Simulation summary

At the DFT (PBEsol) level, Co2PdPt (C2/m, monoclinic) shows a DOS within ~0.2 eV of EF of 1.044 states/eV per atom, an average vF of 3.202 10⁵ m/s, a spin polarisation near the Fermi level of -69.53 % and a largest local magnetic moment (spin contribution) of 1.946 Bohr magnetons.
According to RPBE, Ag5CuSn2 (Pm, monoclinic) has a DOS within ~0.2 eV of EF of 0.253 states/eV per atom.
At the r2SCAN meta-GGA level, C5Hf4Zr (I4/mmm, tetragonal) (+1.5% (001) biaxial strain) shows a DOS within ~0.2 eV of EF of 0.111 states/eV per atom, a strain energy of 9.447 meV per atom and an average in-plane normal stress (+ tensile, − compressive) of 8.116 GPa.
At the DFT-LDA level, hcp copper (P6_3/mmc, hexagonal) shows a DOS within ~0.2 eV of EF of 0.313 states/eV per atom and an average vF of 10.15 10⁵ m/s.
According to r2SCAN meta-GGA, BCdSc3 (Pm-3m, cubic) (at 6 GPa) has a DOS within ~0.2 eV of EF of 1.313 states/eV per atom.
At the r2SCAN meta-GGA level, C2N3Nb4V (P-6m2, hexagonal) shows a DOS within ~0.2 eV of EF of 0.467 states/eV per atom.
According to DFT (PBE), WC-type niobium(III) nitride (P-6m2, hexagonal) (ε_[0001] = -1%, uniaxial) has a DOS within ~0.2 eV of EF of 0.124 states/eV per atom.
At the PBE+D3(BJ) level, platinum dibismuthide (PtBi2) (I4/mmm, tetragonal) (+1% (001) biaxial strain) shows a DOS within ~0.2 eV of EF of 0.449 states/eV per atom, a strain energy of 1.854 meV per atom and an average in-plane normal stress (+ tensile, − compressive) of 1.081 GPa.
At the optB88-vdW level, Co3Pb2S2 (R-3m, rhombohedral) shows a DOS within ~0.2 eV of EF of 0.649 states/eV per atom, a spin polarisation near the Fermi level of 47.24 % and a largest local magnetic moment (spin contribution) of 0.348 Bohr magnetons.
At the DFT (PBEsol) level, Cu4Ni (R-3m, rhombohedral) (uniaxial [0001] strain of +2.4%, laterally clamped) shows a DOS within ~0.2 eV of EF of 0.480 states/eV per atom and a strain energy of 4.644 meV per atom.
In experiments on CoPd (alloy, Fm-3m), the ordered moment is 2 μB (for Co, neutron diffuse scattering). According to DFT (PBE), CoPd (R-3m, rhombohedral) has a DOS within ~0.2 eV of EF of 1.176 states/eV per atom, an average vF of 3.349 10⁵ m/s, a spin polarisation near the Fermi level of -75.96 % and a largest local magnetic moment (spin contribution) of 1.934 Bohr magnetons.
At the DFT (PBEsol) level, C3Ge2Si4Sn (R3m, rhombohedral) (at 4.5 GPa) shows a DOS within ~0.2 eV of EF of 0.171 states/eV per atom.